Computed values

Compound, Symmetry, System, Functional, Remark, Highest phonon wavenumber at q = 0 (without LO–TO splitting) [cm⁻¹], observed
In3Ga2AlN6, "P3m1, trigonal", -, PET-OMat-S (machine-learned potential), without LO-TO splitting, 741, -
YAlN2, "P3m1, trigonal", -, DFT-PBE, without LO-TO splitting, 692, -
ordered Ge0.75Si0.25, "P63mc, hexagonal", -0.8% biaxial strain parallel to (0001), GFN1-xTB (tight binding), without LO-TO splitting, 332, -
Ni2AgSn, Fm-3m, -, DFT-PBE, without LO-TO splitting, 193, -
antimony selenide bromide, "Pnma, orthorhombic", -, PBE+D3(BJ), without LO-TO splitting, 213, -
MgCd2SeTe2, "Cm, monoclinic", "+3% uniaxial deformation along [010], cell otherwise fixed", DFT-PBEsol, without LO-TO splitting, 266, -
AgAl5Te8, "F-43m, cubic", -, PET-MAD-S 1.6 (machine-learned potential), without LO-TO splitting, 320, -
Ag5In3Sn4, "Pmm2, orthorhombic", -, PET-OMat-S (machine-learned potential), without LO-TO splitting, 119, -
HFeSe2, "Pnnm, orthorhombic", -, PET-OMat-S (machine-learned potential), without LO-TO splitting, 962, -
molybdenum dinitride, "P63/mmc, hexagonal", -, PET-OMat-S (machine-learned potential), without LO-TO splitting, 1063, -
Lu, P63/mmc, -, DFT-r2SCAN, without LO-TO splitting, 130, -
CoPt, "Pm-3m, cubic", at a pressure of 6 GPa, DFT-PBEsol, doubtful; without LO-TO splitting, 221, -
ZrSnSi2O8, "Pm, monoclinic", -, rigid-ion Morse (force field), without LO-TO splitting, 1055, -
matlockite-type BaFCl, "P4/nmm, tetragonal", -, DFT-PBEsol, without LO-TO splitting, 289, -
W2MoSe9, Cmmm, -, PET-OMAD-S (machine-learned potential), without LO-TO splitting, 263, -
w-BN, P63mc, -, DFT-r2SCAN, without LO-TO splitting, 1145, "BN (hexagonal, AA' stacking, P63/mmc): highest zone-centre phonon = 1366 cm⁻¹ (Raman spectroscopy)"
tungsten(IV) sulfide, -, "nanosheet, lattice fixed to that of WSe2", DFT-PBE, without LO-TO splitting, 399, -
CsKZnSe2, "P-4m2, tetragonal", -, MACE-MPA-0 (machine-learned potential), without LO-TO splitting, 141, -
ZrNbCSi, "R3m, rhombohedral", -, PET-OMAD-S (machine-learned potential), without LO-TO splitting, 621, -
HfSiO4, Cmmm, -, revPBE, without LO-TO splitting, 824, "HfSiO4 (I41/amd): highest zone-centre phonon = 1022 cm⁻¹ (powder, Raman spectroscopy)"
ordered InAs0.5Sb0.5, "P-4m2, tetragonal", -, WC, without LO-TO splitting, 198, -
L12-ordered Au3Cu, -, -1% axial strain in the [001] direction, DFT-r2SCAN, without LO-TO splitting, 160, -
ordered AlP0.5As0.5, "P3m1, trigonal", lattice fixed to that of Ga2PAs, DFT-PBE, without LO-TO splitting, 401, -
tetragonal germanium oxide, -, at a pressure of 2.5 GPa, DFT-PBEsol, without LO-TO splitting, 831, "GeO2 (rutile-type, P42/mnm) at ambient pressure: highest zone-centre phonon = 873 cm⁻¹ (300 K, micro-Raman spectroscopy)"